DFT results

## AgC2N2H4S (P-1)
HISS results
theoretical widest band gap in the vicinity of the Fermi level: 4.880 eV
theoretical occupied-unoccupied gap: 4.880 eV

## Ca3ZnMnO6 (R-3c), Co incorporated on the Zn sublattice, substitution level 1/4
r2SCAN+rVV10 results
remark: not the ground state; doubtful: the run may have ended in a false, metastable or unconverged electronic or spin state
theoretical widest band gap in the vicinity of the Fermi level: 1.000 eV
theoretical occupied-unoccupied gap: 0.000 eV

## silicon(IV) selenide (P21/c)
HSE06+D3 results
theoretical widest band gap in the vicinity of the Fermi level: 3.439 eV
theoretical occupied-unoccupied gap: 3.439 eV
observed: SiSe2 (phase not stated): band gap = 2.4 eV

## Si2S3Se (Cm), As incorporated on the S sublattice (site 2 of 3), substitution level 1/24
HSE06+D3 results
theoretical widest band gap in the vicinity of the Fermi level: 1.749 eV
theoretical occupied-unoccupied gap: 1.749 eV
total spin magnetic moment of the cell: 1 μB
largest on-site spin moment: 0.374 μB

## Sc2Mn2O7 (Fd-3m)
HSE results
theoretical widest band gap in the vicinity of the Fermi level: 2.950 eV
theoretical occupied-unoccupied gap: 2.950 eV
largest on-site spin moment: 2.786 μB

## LiNbO3-type zinc metagermanate
DD-r2SCANH results
theoretical widest band gap in the vicinity of the Fermi level: 4.761 eV
theoretical occupied-unoccupied gap: 4.761 eV

## Ba2LaTaO6 (R-3)
optB86b-vdW results
theoretical widest band gap in the vicinity of the Fermi level: 3.737 eV
theoretical occupied-unoccupied gap: 3.737 eV

## BaCaZnSe3 (Cmcm), La substituting for Ca, 1 in 6
GGA-PBEsol results
theoretical widest band gap in the vicinity of the Fermi level: 1.701 eV
theoretical occupied-unoccupied gap: 0.000 eV

## Rb2TaSCl5 (I4mm)
r2SCAN0 results
theoretical widest band gap in the vicinity of the Fermi level: 4.343 eV
theoretical occupied-unoccupied gap: 4.343 eV

## Cd3Sn3WO12 (R3), neutral Sn vacancy, 38 atoms per supercell
HSE results
remark: doubtful
theoretical widest band gap in the vicinity of the Fermi level: 1.592 eV

## Zn3Ta2O8 (C2/c), Hg incorporated on the Zn sublattice (site 2 of 2), substitution level 1/6
HSE results
theoretical widest band gap in the vicinity of the Fermi level: 4.555 eV
theoretical occupied-unoccupied gap: 4.555 eV
observed: undoped Zn3Ta2O8 (C2/c): band gap = 4.5 eV (powder, UV-Vis diffuse reflectance)

## scheelite scandium orthovanadate
DD-RSH-CAM results
theoretical widest band gap in the vicinity of the Fermi level: 5.078 eV
theoretical occupied-unoccupied gap: 5.078 eV
observed: ScVO4 (I41/amd): optical gap = 3.49 eV (77 K, lowest band of the luminescence excitation spectrum)

## Ba2SnTiO6 (Fm-3m)
PBE0-1/3 results
theoretical widest band gap in the vicinity of the Fermi level: 6.222 eV
theoretical occupied-unoccupied gap: 6.222 eV

## Mg2VI6 (P-1)
HSE06+D3(BJ) results
theoretical widest band gap in the vicinity of the Fermi level: 3.660 eV
theoretical occupied-unoccupied gap: 3.660 eV
largest on-site spin moment: 2.797 μB

## ScAuO3 (Cmmm), neutral Au vacancy (site 2 of 2), 30 atoms per supercell
GW (G₀W₀@r2SCAN) results
theoretical widest band gap in the vicinity of the Fermi level: 2.070 eV
theoretical occupied-unoccupied gap: 2.070 eV

## MgMoN2 (P63/mmc), Ru substituting for Mg, 1 in 8
HSE results
theoretical widest band gap in the vicinity of the Fermi level: 1.306 eV
theoretical occupied-unoccupied gap: 1.306 eV